First-principles data

Crystal; Space group; expt.; Theory; Remark; Computed energy gap [eV]
K4H2O; R-3m, #166; -; hybrid DFT (HSE06); -; 3.59
HfFe6Be6; Immm, #71; -; DFT (r2SCAN); -; 0.00
Cs2KAs; P21/m; -; r2SCAN+rVV10; -; 1.42
Mn3O8; P-3, #147; -; r2SCAN+U; -; 0.00
NdCo2Ge2; I4/mmm, #139; -; DFT (PBE); 4f levels left out; 0.00
Li2Be2O3; I2_13, #199; -; hybrid DFT (HSE06); -; 6.46
Ca6N3IF2; P-3m1, #164; -; r2SCANh; -; 2.80
LiTlCl2; I4/mcm, #140; -; hybrid DFT (HSE06); -; 2.51
K2NiO2; R-3m, #166; -; DFT (r2SCAN); -; 2.26
vacancy-ordered double perovskite Rb2HfCl6; Fm-3m; -; DD-r2SCANH with spin-orbit coupling; -; 7.15
KPt2ScTe6; P-31m, #162; -; r2SCAN+rVV10; -; 0.51
CoB2O4; I-4, #82; -; DFT (r2SCAN); -; 2.16
FeO; I-4m2, #119; -; hybrid DFT (HSE06); -; 1.32
La2Fe5Ni12; R32, #155; -; DFT (r2SCAN); -; 0.00
La2ZnTiO6; R-3, #148; La2ZnTiO6 (P21/c): band gap = 3.9 eV (powder, diffuse reflectance); hybrid DFT (HSE06); -; 4.93
TiCl3; C2/c; -; r2SCAN+U+rVV10; -; 1.14
zuktamrurite (FeP2); -; band gap = 0.37 eV; DD-r2SCANH; -; 1.10
La3Au3Bi4; I-43d, #220; -; hybrid DFT (HSE06); -; 0.73
PrAu5Zn; I-4m2; -; DFT (r2SCAN); 4f levels left out; 0.00
CoF3; Pbam, #55; -; r2SCAN+U; -; 2.54
CsLuSiS4; C2/m, #12; -; HSEsol; -; 3.47
ScZn3P3; P63/mmc; -; hybrid DFT (HSE06); -; 0.86
Ba2BiNbO6; R-3, #148; Ba2BiNbO6 (double perovskite, R-3): band gap = 2.8 eV (film, 300 K, UV-vis-NIR absorption); hybrid DFT (HSE06); -; 3.16
ScTa2B2O; Cmmm, #65; -; DFT (PBE); -; 0.00